Calculated properties

At the HSE06 hybrid DFT level, Te incorporated on the S sublattice in wurtzite ZnS (12.5% Te) shows a calculated widest band gap in the vicinity of the Fermi level of 2.606 eV and a calculated energy gap between occupied and unoccupied states of 2.606 eV. Experimentally, undoped ZnS (2H, P63mc) has a band gap of 3.91 eV (2 K, gap at Gamma).
At the HSE06 hybrid DFT level, RbKLi2Se2 (P4mm) shows a calculated widest band gap in the vicinity of the Fermi level of 3.355 eV and a calculated energy gap between occupied and unoccupied states of 3.355 eV.
According to HSE06 hybrid DFT, a neutral Se interstitial in PbCd5S3Se3 (Cm) (36-atom cell) has a calculated widest band gap in the vicinity of the Fermi level of 1.603 eV and a calculated energy gap between occupied and unoccupied states of 1.603 eV.
According to HSE06 hybrid DFT, Br substituting for I in K2TeI4 (I4/mmm) (1 in 16) has a calculated widest band gap in the vicinity of the Fermi level of 2.389 eV and a calculated energy gap between occupied and unoccupied states of 2.389 eV.
At the HSE06 hybrid DFT level, Ga5AlAs4Sb2 (Pmm2) shows a calculated widest band gap in the vicinity of the Fermi level of 0.996 eV and a calculated energy gap between occupied and unoccupied states of 0.996 eV.
At the DD-RSH-CAM level, Ti incorporated on the Fe sublattice in tavorite-type FeSO4F (C2/c) (1 in 4) (remark: not the ground state) shows a calculated widest band gap in the vicinity of the Fermi level of 2.713 eV, a total spin moment per cell of 14 μB and a highest spin moment of any atom of 4.535 μB.
According to HSE06 hybrid DFT, Fe incorporated on the Sn sublattice in Ta2SnO6 (C2/c) (1 in 4) has a calculated widest band gap in the vicinity of the Fermi level of 3.125 eV, a calculated energy gap between occupied and unoccupied states of 3.125 eV, a total spin moment per cell of 4 μB and a highest spin moment of any atom of 3.496 μB.
According to DFT-LDA, Pb4S2SeTe (P4mm) has a calculated widest band gap in the vicinity of the Fermi level of 0.443 eV and a calculated energy gap between occupied and unoccupied states of 0.443 eV.
At the r2SCANh+SOC level, Sn3PtS7Te (R3m) shows a calculated widest band gap in the vicinity of the Fermi level of 1.002 eV and a calculated energy gap between occupied and unoccupied states of 1.002 eV.
According to HSE06 hybrid DFT, Br incorporated on the F sublattice (site 3 of 3) in In2F3 (P-1) (1 in 18) (remark: doubtful: it relaxed to a cell whose proportions differ from the given one's by over 8%) has a calculated widest band gap in the vicinity of the Fermi level of 1.636 eV and a calculated energy gap between occupied and unoccupied states of 1.636 eV.
According to HSE06 hybrid DFT, Er substituting for Lu in fergusonite LuNbO4 (C2/c) (1 in 4) (remark: doubtful) has a calculated widest band gap in the vicinity of the Fermi level of 5.124 eV and a calculated energy gap between occupied and unoccupied states of 5.124 eV.
According to r2SCAN0, scheelite-type BaMoO4 has a calculated widest band gap in the vicinity of the Fermi level of 6.808 eV and a calculated energy gap between occupied and unoccupied states of 6.808 eV. In the lab, BaMoO4 (I41/a) shows an optical gap of 4.43 eV (at an unstated temperature, by optical absorption, on a single crystal).
At the optPBE-vdW level, Pb7Bi4Se13 (P-1) shows a calculated widest band gap in the vicinity of the Fermi level of 0.651 eV and a calculated energy gap between occupied and unoccupied states of 0.651 eV. As measured, Pb7Bi4Se13 (monoclinic, C2/m) has a band gap of 0.29 eV.
According to DD-PBE0, Se incorporated on the Br sublattice (site 2 of 5) in CsHf2Br9 (P2/c) (1 in 36) (remark: doubtful) has a calculated widest band gap in the vicinity of the Fermi level of 3.227 eV.
According to DFT (PBEsol), As incorporated on the S sublattice (site 2 of 2) in Cd4S3Te (P-4m2) (1 in 12) has a calculated widest band gap in the vicinity of the Fermi level of 0.480 eV and a calculated energy gap between occupied and unoccupied states of 0.000 eV.
According to r2SCAN meta-GGA, Sc2GaAl2N5 (R3m) has a calculated widest band gap in the vicinity of the Fermi level of 1.492 eV and a calculated energy gap between occupied and unoccupied states of 1.492 eV.
At the r2SCAN meta-GGA level, Sb incorporated on the Si sublattice in BeAg2SiS4 (I-4) (1 in 5) shows a calculated widest band gap in the vicinity of the Fermi level of 1.238 eV and a calculated energy gap between occupied and unoccupied states of 0.257 eV.
According to r2SCAN+D4, the neutral Li interstitial in In3GaAl3P7 (Imm2) (28-atom cell) has a calculated widest band gap in the vicinity of the Fermi level of 1.734 eV and a calculated energy gap between occupied and unoccupied states of 0.000 eV.
At the HSE06 hybrid DFT level, Br substituting for S (next to 3 Cd) in PbCd3S4 (Pm) (1 in 16) shows a calculated widest band gap in the vicinity of the Fermi level of 1.745 eV and a calculated energy gap between occupied and unoccupied states of 0.000 eV.
According to PBE0, a neutral vacant Al site in Gd3AlO6 (Cmc21) (40-atom cell) (remark: doubtful) has a calculated widest band gap in the vicinity of the Fermi level of 3.534 eV, a calculated energy gap between occupied and unoccupied states of 0.154 eV, a total spin moment per cell of 81 μB and a highest spin moment of any atom of 6.929 μB.
According to HSE06 hybrid DFT, a neutral vacant Al site (site 1 of 7) in Al7P3As4 (R3m) (56-atom cell) (remark: doubtful: the moment doesn't fit the electron count, so bands are partly filled on this k-mesh) has a calculated widest band gap in the vicinity of the Fermi level of 0.746 eV, a calculated energy gap between occupied and unoccupied states of 0.000 eV, a total spin moment per cell of 1.5 μB and a highest spin moment of any atom of 0.412 μB.
According to HSE06 hybrid DFT, Mo incorporated on the Ta sublattice in TaVO5 (P4/n) (1 in 4) has a calculated widest band gap in the vicinity of the Fermi level of 1.674 eV, a calculated energy gap between occupied and unoccupied states of 1.103 eV, a total spin moment per cell of 0.998 μB and a highest spin moment of any atom of 0.677 μB.
According to PBE0, Rb2OsO2F4 (C2/m) has a calculated widest band gap in the vicinity of the Fermi level of 4.003 eV and a calculated energy gap between occupied and unoccupied states of 4.003 eV.
According to DFT-LDA, Bi substituting for Cd in Cu2CdSiS2Se2 (C2) (1 in 4) has a calculated widest band gap in the vicinity of the Fermi level of 0.387 eV and a calculated energy gap between occupied and unoccupied states of 0.000 eV.
At the B1WC level, Hf substituting for Ti in ZrTi2H4 (Fd-3m) (1 in 16) (remark: doubtful: the k-points may have missed a band edge, or a crossing of bands) shows a calculated widest band gap in the vicinity of the Fermi level of 0.579 eV and a calculated energy gap between occupied and unoccupied states of 0.579 eV.
According to PBE0, Mn incorporated on the Ru sublattice in La5Ru3Al2 (I213) (1 in 12) (remark: doubtful) has a calculated widest band gap in the vicinity of the Fermi level of 0.647 eV, a calculated energy gap between occupied and unoccupied states of 0.647 eV and a total spin moment per cell of 3 μB.
According to r2SCAN+rVV10, In incorporated on the Zn sublattice in BeZnTe2 (P3m1) (1 in 9) has a calculated widest band gap in the vicinity of the Fermi level of 1.504 eV and a calculated energy gap between occupied and unoccupied states of 0.000 eV.
At the HSE06 hybrid DFT level, Sr incorporated on the Ca sublattice in double perovskite Ca2CoTeO6 (1 in 8) shows a calculated widest band gap in the vicinity of the Fermi level of 3.287 eV, a calculated energy gap between occupied and unoccupied states of 3.287 eV, a total spin moment per cell of 12 μB and a highest spin moment of any atom of 2.696 μB.
According to r2SCAN meta-GGA, In6Ga12As17Te (R3m) has a calculated widest band gap in the vicinity of the Fermi level of 0.326 eV and a calculated energy gap between occupied and unoccupied states of 0.000 eV.
At the HSE06 hybrid DFT level, VCoSi (R-3m) shows a calculated widest band gap in the vicinity of the Fermi level of 0.590 eV and a calculated energy gap between occupied and unoccupied states of 0.590 eV.
According to HSE06 hybrid DFT, In incorporated on the Cd sublattice (site 1 of 2) in Cd2Zn2Se3Te (R3m) (1 in 8) has a calculated widest band gap in the vicinity of the Fermi level of 0.946 eV and a calculated energy gap between occupied and unoccupied states of 0.000 eV.
At the HSE06 hybrid DFT level, the neutral K self-interstitial in KRuTeO6 (P312) (27-atom cell) (remark: not the ground state) shows a calculated widest band gap in the vicinity of the Fermi level of 1.218 eV, a calculated energy gap between occupied and unoccupied states of 0.113 eV, a total spin moment per cell of 8 μB and a highest spin moment of any atom of 1.800 μB.